First-principles data

1. Fe2Hf11Ni2Zr (Amm2, No. 38): SOGGA (remark: doubtful: it includes the strain energy of another functional's geometry) E_form -0.2 eV/atom
2. ordered CdSe0.4Te0.6 (Imm2, No. 44): PET-OMat-S (machine-learned potential) E_form -0.5 eV/atom
3. Ca2EuPb3Sn (C2/c, No. 15): HSE06 (remark: doubtful: it includes the strain energy of another functional's geometry) E_form -0.5 eV/atom
4. C2SSiTi4 (P-6m2, No. 187): PET-OMAD-S (machine-learned potential) E_form -1.1 eV/atom
5. IrV3 (Fm-3m, No. 225): r²SCAN E_form -0.5 eV/atom
6. CoNi3Cu4 (R3m): PBEsol E_form 0.0 eV/atom
7. magnesium sulphide (P63mc, No. 186): PBEsol E_form -1.4 eV/atom [experiment: MgS (Fm-3m): formation enthalpy = -345 kJ/mol (298 K, thermochemical tables)]
8. CaAu2In (P63/mmc): PBEsol E_form -0.6 eV/atom